## Li5SiN3 (C2221)
PBE results
volume: 8.8 Å^3/atom

## Mn2Fe3F15 (C2/c, No. 15)
r²SCAN+U results
volume: 12.8 Å^3/atom

## CsCuThSe3 (P21/m)
r2SCAN results
volume: 32.5 Å^3/atom

## FeCl2 (P2_1/c, No. 14)
r²SCAN+rVV10 results
volume: 21.0 Å^3/atom
measured: FeCl2 (R-3m): volume 21.91 Å³/atom (diffraction)

## MgVCo2 (Fm-3m)
r2SCAN results
volume: 12.5 Å^3/atom

## Y2Cu2CdTe5 (R3m, No. 160)
r2SCAN results
volume: 29.6 Å^3/atom

## BaAuSn3 (I4mm)
r2SCAN results
volume: 28.6 Å^3/atom
measured: volume 27.75 Å³/atom (293 K, diffraction)

## ThFe2Si2 (Fmmm, No. 69), no spin
r2SCAN results
volume: 15.8 Å^3/atom

## TaIr2Ge2 (Pnnm, No. 58)
r2SCAN results
volume: 15.7 Å^3/atom

## K6Mn7Sb3O18 (P1, No. 1)
r²SCAN+U results
volume: 14.0 Å^3/atom

## Ba2Cu4Zr3S10 (C2/m)
PBEsol results
volume: 21.5 Å^3/atom

## V2CoB6 (P6/mmm, No. 191)
r2SCAN results
volume: 7.8 Å^3/atom